Simulation summary

At the r²SCAN level, tetragonal TlInSe2 (space group I4/mcm) shows a volume of 28.9 A^3/atom. Measurements on it find a volume of 27.77 Å³/atom (diffraction). At the GGA-PBE level, SrPbF4 (space group No. 166) shows a lattice parameter a of 4.193 Å, a c-axis lattice parameter of 20.50 Å, a crystallographic density D_x of 5.918 g/cc, a mean nearest-neighbour distance of 2.546 Å and a closest atom–atom distance of 2.528 Å. According to HSEsol, cotunnite-type CaH2 (space group No. 62) has a computed largest gap near E_F of 3.972 eV and a computed ε(lowest unoccupied) − ε(highest occupied) of 3.972 eV. According to PET-OMat-S (machine-learned potential), ordered Sn0.25Si0.25Ge0.5 (space group No. 115) has a K_0 of 55 GPa.